Computed values

[r²SCAN] Zn3Rh2Ti3 [P-62m, No. 189]: volume = 15 Å³ per atom
[r²SCAN] BaPdGa [P213]: volume = 27 Å³ per atom
[r²SCAN] Al5CrY [P4/mmm, No. 123]: volume = 19 Å³ per atom
[r²SCAN] Cm2Ni2Cu [Immm, No. 71]: volume = 18 Å³ per atom
[r2SCAN+rVV10] C4H8Br4O2Sn [Pbcn]: volume = 14 Å³ per atom [measured: volume 14.56 Å³/atom (298 K, diffraction)]
[r²SCAN] Zn2Pt2Sc [P21/m, No. 11]: volume = 15 Å³ per atom
[r2SCAN+rVV10] Cs2Mg2SbAs [P4mm]: volume = 33 Å³ per atom
[r²SCAN] PtYCa [P-62m, No. 189]: volume = 26 Å³ per atom
[r²SCAN] GaPdV2 [P4/mmm, No. 123]: volume = 14 Å³ per atom
[r²SCAN] Al4Cu9Ca [I4/mcm, No. 140]: volume = 14 Å³ per atom
[r²SCAN] Lu2GaSbO7 [Imma]: volume = 12 Å³ per atom
[r2SCAN+rVV10] C14H28Li4O20 [P-1, No. 2]: volume = 9 Å³ per atom